We ran DFT-PBEsol on tetragonal ordered Sr0.5Ca0.5F2 (space group I4_1/amd, tetragonal) (remark: without LO-TO splitting) and found that its maximum zone-center phonon frequency (no LO-TO splitting) is 370 cm⁻¹. We ran DFT-PBEsol on rhombohedral SrIrCuZn (space group R3m, rhombohedral) and found that its cell volume per atom is 20.7 Å³ per atom. We ran DFT-PBEsol on tetragonal La6MnZnN2 (space group I4/mmm, tetragonal) (-1.2% equibiaxial strain in (110)) and found that its electronic DOS in a window of about ±0.2 eV centered on the Fermi energy is 0.953 states/eV per atom, its spin polarisation near the Fermi level is -7.69 %, its maximum spin magnetic moment on a single atom is 3.684 Bohr magnetons, its energy difference ΔE with respect to the unstrained lattice is 1.990 meV/atom and its mean in-plane stress σ∥ (positive = tensile) is -1.262 GPa. When Ti2RhPtSi2 (space group P-6m2) is calculated with DFT-HSE06, the electronic DOS in a window of about ±0.2 eV centered on the Fermi energy is 0.458 states/eV per atom, the Voigt–Reuss–Hill shear modulus is 63.36 GPa, the modulus of elasticity (Hill average) is 172.2 GPa, the elastic stiffness coefficient c11 is 368.4 GPa, the elastic stiffness coefficient c12 is 169.1 GPa and the elastic stiffness coefficient c13 is 146.4 GPa. We ran DFT-HSE06 on orthorhombic TaNbGe (space group Fmmm, orthorhombic) (uniaxially strained by +1% along [001]) and found that its wavenumber of the lowest-lying optical phonon at the Brillouin zone centre (negative if imaginary) is 43.33 cm⁻¹. We ran DFT-PBEsol on tetragonal IrNiSi4 (space group P4/mmm, tetragonal) and found that its formation energy from the elements is -0.53 eV per atom. When Ba4Sn3GeO12 (space group P1) is calculated with DFT-PBEsol, the average ε∞ is 3.652 and the mean long-wavelength refractive index is 1.911. We ran DFT-r2SCAN on orthorhombic Ni3PtAl4 (space group Pmmm, orthorhombic) (lattice parameters set to Ru3PtAl4 values) and found that its wavenumber of the lowest-lying optical phonon at the Brillouin zone centre (negative if imaginary) is 43.68 cm⁻¹. When CrFeSe2 (space group P-4m2) is calculated with rVV10 (remark: not the ground state), the density is 5.687 g/cm³, the average nearest-neighbor distance is 2.413 Å, the lattice constant a is 3.633 Å, the unit-cell parameter c is 5.879 Å and the average distance from the Cr site to its 8 nearest neighbors is 2.491 Å. We ran DFT-PBEsol on trigonal SrCoO6Br (space group P312, trigonal) (uniaxially strained by +0.5% along [0001]) and found that its cell volume per atom is 12.5 Å³ per atom. When trigonal WTiAl10 (space group P312, trigonal) is calculated with DFT-HSE06, the calculated energy band gap is 0.00 eV. When NbIr7 (space group Fm-3m) is calculated with DFT-HSE06, the calculated energy band gap is 0.00 eV. Experiment gives SrAl2H2 (P-3m1) a volume of 16.75 Å³/atom (diffraction). When SrAl2H2 (space group P-3m1) is calculated with DFT-r2SCAN, the cell volume per atom is 16.9 Å³ per atom. We ran Stillinger-Weber (force field) on Cd7HgSe8 (space group P3m1) and found that its Voigt–Reuss–Hill shear modulus is 29.44 GPa, its modulus of elasticity (Hill average) is 74.59 GPa, its elastic stiffness coefficient c11 is 94.60 GPa, its elastic stiffness coefficient c12 is 34.60 GPa, its elastic stiffness coefficient c13 is 30.66 GPa and its elastic stiffness coefficient c33 is 98.55 GPa. When Ni5SbTe2 (space group I4/mmm) (at 8 GPa) is calculated with DFT-HSE06, the calculated energy band gap is 0.00 eV. We ran DFT-r2SCAN on monoclinic Ag6Zn (space group C2/m, monoclinic) and found that its formation energy from the elements is 0.00 eV per atom. When rhombohedral CoNi2Cu3Sn6 (space group R-3, rhombohedral) is calculated with DFT-PBEsol, the polycrystalline longitudinal elastic wave velocity vl is 4.500 km s⁻¹, the transverse wave speed cT in a polycrystalline solid is 2.315 km s⁻¹ and the θD from elastic constants is 298.0 K. We ran DFT (LDA) on 1T-SiTe2 (uniaxially strained by -2% along [11-20]) and found that its electronic DOS in a window of about ±0.2 eV centered on the Fermi energy is 0.459 states/eV per atom and its Fermi velocity averaged over the Fermi surface is 5.427 10⁵ m/s. When monoclinic Mo2WRu3Ni6 (space group C2/m, monoclinic) (-1.2% equibiaxial strain in (001)) is calculated with DFT-HSE06, the electronic DOS in a window of about ±0.4 eV centered on the Fermi energy is 0.533 states/eV per atom, the energy difference ΔE with respect to the unstrained lattice is 6.470 meV/atom and the mean in-plane stress σ∥ (positive = tensile) is -7.178 GPa. When Zr4NiSn (space group I422) is calculated with WC (remark: doubtful: it includes the strain energy of another functional's geometry), the formation energy from the elements is -0.34 eV per atom. Experimentally, HfSe2 (P-3m1) has a smallest direct gap of 2.02 eV (1T, reflectivity). When 1T-HfSe2 (space group P-3m1, trigonal) is calculated with HSE06+D3(BJ), the calculated minimum direct band gap is 2.243 eV. We ran DFT-HSE06 on tetragonal CsNaCdS2 (space group I-4m2, tetragonal) and found that its bulk modulus B is 22 GPa. We ran DFT-PBEsol on BaAuSi2P3 (space group P21/m) and found that its transverse wave speed cT in a polycrystalline solid is 2.102 km s⁻¹ and its θD from elastic constants is 246.8 K. When InGa5Al2Sb8 (space group R3m) is calculated with DFT-PBEsol, the Voigt–Reuss–Hill shear modulus is 28.17 GPa, the modulus of elasticity (Hill average) is 71.24 GPa, the elastic stiffness coefficient c11 is 91.80 GPa, the elastic stiffness coefficient c12 is 31.86 GPa, the elastic stiffness coefficient c13 is 26.75 GPa and the elastic stiffness coefficient c33 is 99.51 GPa. We ran SG4 on tetragonal ZrTaSi (space group I4/mmm, tetragonal) (+1.5% [001]/[100] shear strain) and found that its electronic DOS in a window of about ±0.2 eV centered on the Fermi energy is 0.499 states/eV per atom, its energy difference ΔE with respect to the unstrained lattice is 1.106 meV/atom and its shear stress component is 1.334 GPa. When monoclinic B4N3P (space group Pm, monoclinic) is calculated with PET-OMat-S (machine-learned potential), the θD from elastic constants is 1440 K. When monoclinic In2AlBi3 (space group Cm, monoclinic) is calculated with DFT-r2SCAN, the cell volume per atom is 28.8 Å³ per atom. We ran PET-OMat-S (machine-learned potential) on rhombohedral Ba2CoGa (space group R3m, rhombohedral) (uniaxially strained by +1% along [11-20]) and found that its wavenumber of the lowest-lying optical phonon at the Brillouin zone centre (negative if imaginary) is 42.20 cm⁻¹. We ran DFT-HSE06 on triclinic Lu3CuO6 (space group P-1, triclinic) (uniaxially strained by +3% along [100]) and found that its lattice constant a is 3.577 Å, its lattice parameter b is 5.297 Å, its unit-cell parameter c is 6.719 Å, its density is 9.154 g/cm³, its average nearest-neighbor distance is 2.005 Å and its minimum distance from O to its nearest neighbors is 1.823 Å. When fluorite-type PtIn2 (+3% [110]/[001] shear strain) is calculated with SevenNet-l3i5 (machine-learned potential), the energy difference ΔE with respect to the unstrained lattice is 1.140 meV/atom and the shear stress component is 0.534 GPa. Experiment gives LaRhP (I41md) a band gap of 0 eV (a metal, no gap). When LaRhP (space group I41md) is calculated with HSE12s, the calculated energy band gap is 0.00 eV. We ran DFT (LDA) on hexagonal ordered Mo0.5W0.5Rh3 (space group P-6m2, hexagonal) and found that its electronic DOS in a window of about ±0.4 eV centered on the Fermi energy is 0.739 states/eV per atom and its ΔH_mix relative to WRh3 (P63/mmc) and MoRh3 (P63/mmc) is -0.555 meV/atom.